First-principles data

r2SCAN+rVV10 run on ScSn₂F₇ (Cmcm) finished: magnetic moment = 0.00 μB/atom
r2SCAN+rVV10 run on NaSbSe2 (P63/mmc) finished: crystal density = 4.87 g/cm³, energy relative to competing phases = 47 meV per atom, crystal binding energy relative to isolated atoms = 3.04 eV/atom; vs experimental value: NaSbSe2 (β, NaCl type, high-temperature modification, Fm-3m): density 4.68 g/cm³ (directly measured, not X-ray density)
DD-r2SCANH with spin-orbit coupling run on chalcopyrite copper aluminum diselenide (I4̄2d) finished: theoretical band gap = 2.48 eV; vs experimental value: band gap 2.67 eV (295 K)
r2SCAN run on LiCoMnO₄ (Imma) finished: ΔH_f = -1.92 eV/atom
r2SCAN run on CsGaH₂ (Cmcm) finished: crystal density = 3.77 g/cm³, energy relative to competing phases = 18 meV per atom, crystal binding energy relative to isolated atoms = 2.36 eV/atom
HSE06 run on Na₃ZnO(PO₄) (Pna2₁) finished: ΔH_f = -2.08 eV/atom
PBE run on Sc₂TiPdPt₄ (P4/mmm) finished: crystal density = 13.00 g/cm³, crystal binding energy relative to isolated atoms = 5.93 eV/atom, electronic density of states at the Fermi level N(E_F) = 0.65 per eV per atom
r2SCAN run on GaIrSe (Pmn21) finished: cell volume per atom = 17.7 A^3/atom
r2SCAN run on LiTiVF₆ (C2/c) finished: theoretical minimum direct band gap = 0.78 eV
PBEsol, harmonic run on Ba₂AlSbO₆ (Fm3̄m) finished: PBEsol frequency of the lowest zone-center optical mode (imaginary given as negative) = 137 1/cm, PBEsol maximum zone-center phonon frequency without the nonanalytic term = 713 1/cm, min ω_ph(q) over cell-doubling q (PBEsol, < 0 if imaginary) = 98 1/cm, most negative phonon frequency (PBEsol, 0 if no imaginary modes) = 0 1/cm, PBEsol highest phonon frequency ω_max = 713 1/cm, average phonon wavenumber in GGA-PBEsol = 318 1/cm
HSE06 run on sodium hexachloroniobate (NaNbCl₆) (C2) finished: theoretical band gap = 3.30 eV
r2SCAN run on LaAuIn (P6̄m2) finished: bulk modulus B_0 = 71 GPa